Computed values

Ga7P4As2Sb in R3m was studied in PET-OMAD-S+D3(BJ) (machine-learned potential), where its volume per atom equals 21.3 Å3/atom.

Within PET-MAD-S 1.6 (machine-learned potential), Zr<sub>2</sub>Nb<sub>3</sub>C<sub>2</sub>N<sub>3</sub> in I4mm (+1.5% equibiaxial strain in (100)) is found to have a volume per atom of 11.9 Å3/atom.

When Sb (R-3m) is measured, the volume is 30.14 Å³/atom (diffraction). antimony in Im-3m was studied in LDA, where its volume per atom equals 26.4 Å3/atom.

In experiments on unstrained SiO2 (P3221), the volume is 12.55 Å³/atom (diffraction). beta-cristobalite silica in I-42d (+0.5% equibiaxial strain in (001)) was studied in non-SCC DFTB (tight binding), where its volume per atom equals 14.2 Å3/atom.